First-principles data

K2MgCl2I2 (No. 139)
functional: SevenNet-0 (machine-learned potential)
bulk modulus B: 18 GPa

CaCu2Sn2 (No. 12)
functional: PET-MAD-S 1.6 (machine-learned potential)
bulk modulus B: 65 GPa

YPd5Ge (P4/mmm)
functional: PET-OMAD-S (machine-learned potential)
bulk modulus B: 145 GPa

Ag2MgI4 (No. 111)
functional: PET-MAD-S 1.6 (machine-learned potential)
bulk modulus B: 15 GPa

Ti6PdPt (Pm-3)
functional: HISS
bulk modulus B: 170 GPa

NbMo3Se8 (No. 187)
functional: rVV10
bulk modulus B: 49 GPa

MgCd2S2Se (No. 119)
functional: PET-OMAD-S (machine-learned potential)
bulk modulus B: 55 GPa

SnGe4C (No. 156)
functional: HSEsol
bulk modulus B: 81 GPa

K2NaLiS2 (No. 115)
functional: PET-OMat-S (machine-learned potential)
bulk modulus B: 25 GPa

RbCsZn2P2 (P-3m1)
functional: PBEsol
bulk modulus B: 39 GPa

Li6S2Se (No. 139)
functional: PET-OMat-S (machine-learned potential)
bulk modulus B: 38 GPa

SrAgAs (No. 194)
functional: PBEsol
bulk modulus B: 56 GPa

Mg3Pt2In (No. 123)
functional: MACE-MPA-0 (machine-learned potential)
bulk modulus B: 68 GPa

LiCu6Ge (P-6m2)
functional: PBEsol
bulk modulus B: 132 GPa

cadmium germanium arsenide (CdGeAs2) (No. 115)
functional: PET-OMAD-S (machine-learned potential)
bulk modulus B: 59 GPa
experiment: CdGeAs2 (I-42d): bulk modulus = 69.9 GPa (from the measured elastic constants of Hailing et al. 1982)

Mo4Ag (No. 87)
functional: EAM (force field)
bulk modulus B: 191 GPa

half-Heusler LiCaP
functional: PET-OMAD-S (machine-learned potential)
bulk modulus B: 45 GPa

TlFeB2O6 (No. 148)
functional: PET-OMat-S (machine-learned potential)
remark: not the ground state
bulk modulus B: 136 GPa

TiGeAs (I4mm)
functional: PBEsol
bulk modulus B: 119 GPa

BaCdCu (No. 187)
functional: PET-OMat-S (machine-learned potential)
bulk modulus B: 32 GPa

Co3GeAl2 (P4/mmm)
functional: HSEsol
bulk modulus B: 180 GPa

ScNi6P4 (P-6m2)
functional: SevenNet-l3i5 (machine-learned potential)
bulk modulus B: 186 GPa

RbNaLi2Se2 (No. 99)
functional: PBEsol
bulk modulus B: 21 GPa

Ru5Pt3 (No. 38)
functional: MACE-MPA-0 (machine-learned potential)
bulk modulus B: 308 GPa

TlInCl3 (No. 146)
functional: SevenNet-0 (machine-learned potential)
bulk modulus B: 20 GPa

CaSnTi2O6 (Amm2)
functional: PBEsol
bulk modulus B: 91 GPa

InAl4P3As2 (No. 119)
functional: LDA
bulk modulus B: 79 GPa

CuAl4 (No. 139)
functional: PET-OMAD-S (machine-learned potential)
bulk modulus B: 84 GPa

Ba4FeCoO6 (No. 12)
functional: HSE06
bulk modulus B: 90 GPa

SrAgIn (No. 44)
functional: PBEsol
bulk modulus B: 47 GPa

ScCu5S (No. 123)
functional: SevenNet-l3i5 (machine-learned potential)
bulk modulus B: 95 GPa

TaNb2Sb3 (No. 44)
functional: SevenNet-l3i5+D3(BJ) (machine-learned potential)
bulk modulus B: 126 GPa